We ran DFT (PBEsol) on Zn4SeS3Br4 (P1) and found that its transverse speed of sound in a polycrystal is 1.708 km/s and its elastic Debye temperature is 194.8 K.
When Al2LiTi3 (Cmmm, #65) is calculated with DFT-LDA, the volume is 15.2 Å³ per atom.
We ran MN12-L on hexagonal tantalum diboride and found that its density of states within about 0.4 eV of the Fermi level is 0.322 states/eV per atom.
When AlCaPd (P4/nmm, #129) is calculated with DFT (PBEsol), the resistivity from phonons at 300 K (in the basal plane) is 9.995 μΩ cm, the resistivity from phonons at 300 K (along c) is 40.55 μΩ cm, the electron-phonon coupling constant λ is 0.327 and the electrons' mean free path at 300 K is 9.509 nm.
When calcium metastannate (Cmcm, #63) (-1% uniaxial strain parallel to [100]) is calculated with DFT (r2SCAN), the volume is 12.1 Å³ per atom. Measurements on unstrained CaSnO3 (Pm-3m) find a volume of 10.97 Å³/atom (diffraction).
We ran DFT (r2SCAN) on BaN2Zr (P4/nmm, #129) and found that its theoretical smallest direct gap is 1.470 eV. Experimentally, it has a smallest direct gap of 1.99 eV (298 K, diffuse reflectance).
When Pt2Se6Ti (P-3m1, #164) (external pressure of 6 GPa) is calculated with r²SCAN+D3(BJ), the density of states within about 0.2 eV of the Fermi level is 0.240 states/eV per atom.
We ran DFT (r2SCAN) on Ag2MgS4Si (P-42m, #111) and found that its theoretical smallest direct gap is 2.010 eV.
When CaGeZn (P6_3mc, #186) (external pressure of 0.5 GPa) is calculated with DFT-LDA, the volume is 19.3 Å³ per atom.
We ran DFT-LDA on BGa2InSb4 (R3m, #160) and found that its density of states within about 0.2 eV of the Fermi level is 0.068 states/eV per atom.
We ran DFT (PBEsol) on OsSi4P4 (P1) (-1.5% uniaxial strain along [010]) and found that its static dielectric constant is 18.7.
When S4Se2Sn3 (C2/m, #12) (-3% uniaxial strain parallel to [010]) is calculated with r²SCAN+D3(BJ) (remark: without LO-TO splitting), the highest zone-center phonon frequency is 336 cm⁻¹.
We ran DFT (r2SCAN) on LiNaS (F-43m, #216) and found that its formation energy is -1.34 eV per atom.
When vacancy-ordered double perovskite cesium hexabromotellurate(IV) is calculated with DFT (PBEsol), the volume is 35.7 Å³ per atom. Measurements on it find a volume of 35.85 Å³/atom (diffraction).
We ran DFT (r2SCAN) on Ge3Hf3N8 (R-3m, #166) and found that its hole mass (harmonic mean over directions) is 0.716 m_e, its highest zone-centre vibration of the computed cell is 863.7 cm⁻¹ and its energy of mixing from Ge3N4 and Hf3N4 in the Fd-3m structure is 195.3 meV/atom.
We ran DFT (r2SCAN) on V4FeW3 (Im-3m) and found that its lattice constant a is 6.040 Å, its density is 12.22 g/cm³, its mean distance to the nearest neighbour is 2.615 Å, its shortest distance from V to its first shell of neighbours is 2.615 Å and its longest distance from V to its first shell of neighbours is 2.615 Å.
When AuGaTe2 (I-42d, #122) is calculated with DFT (r2SCAN), the formation energy is -0.27 eV per atom.
We ran hybrid DFT (HSE06) on cinnabar CdTe (P3121) and found that its theoretical smallest direct gap is 1.042 eV. Experimentally, CdTe (sphalerite, F-43m) has a band gap of 1.5 eV (at Γ).
When Cl5H2In (P1, #1) is calculated with PBEsol+D3(BJ), the formation energy is -0.87 eV per atom.
When Au2S3SeSnZn (P1, #1) is calculated with DFT (r2SCAN), the volume is 23.9 Å³ per atom.
When CdCsKO2 (C2/m, #12) is calculated with hybrid DFT (HSE06), the mean distance from the K site to its 4 nearest neighbours is 2.661 Å.
When PtV2Si2 (P4/mbm) is calculated with DFT (r2SCAN), the resistivity at 300 K is 80.3 μΩ cm.
We ran DFT (r2SCAN) on AgAl6CuTi4 (C2/m, #12) and found that its lowest optical phonon at the zone centre (negative if imaginary) is 105.7 cm⁻¹.
We ran PBE0 on Hg2PbS3TeZn (Pmm2, #25) and found that its volume is 28.7 Å³ per atom.
We ran DFT (PBEsol) on Cd2K2SnTe4 (C2/m, #12) and found that its mean electron effective mass is 0.26 electron masses.
When ordered Hf0.5Zr0.5Pd (Pmmm, #47) is calculated with DFT (PBEsol), the density of states within about 0.2 eV of the Fermi level is 0.875 states/eV per atom, the mean Fermi velocity is 4.248 10⁵ m/s and the resistivity times mean free path, ρλ (mean over directions) is 8.325 10⁻¹⁶ Ω m².
We ran DFT (PBEsol) on half-Heusler GaPtTa (remark: doubtful) and found that its static dielectric constant is 25.8.
When Al3GaN5Y (Imm2, #44) ((100)-plane biaxial strain: +1.5%, cell clamped out of plane) is calculated with DFT (PBEsol), the energy relative to the unstrained cell is 6.904 meV/atom and the mean in-plane stress, positive in tension is 6.000 GPa.
When CrTi2 (Cmcm, #63) ((001)-plane biaxial strain: -1.5%, cell clamped out of plane) is calculated with DFT (PBEsol), the density of states within about 0.2 eV of the Fermi level is 1.335 states/eV per atom, the energy relative to the unstrained cell is 6.422 meV/atom and the mean in-plane stress, positive in tension is -5.063 GPa.
We ran DFT (PBEsol) on Co3Al (Fm-3m) and found that its lowest optical phonon at the zone centre (negative if imaginary) is 240.8 cm⁻¹.
When SrPdAs (P63/mmc) is calculated with DFT (PBEsol), the density of states within about 0.2 eV of the Fermi level is 0.709 states/eV per atom.
We ran PET-OMat-S (machine-learned potential) on Nb4ScTa3 (P4/mmm, #123) (remark: without LO-TO splitting) and found that its highest zone-center phonon frequency is 209 cm⁻¹.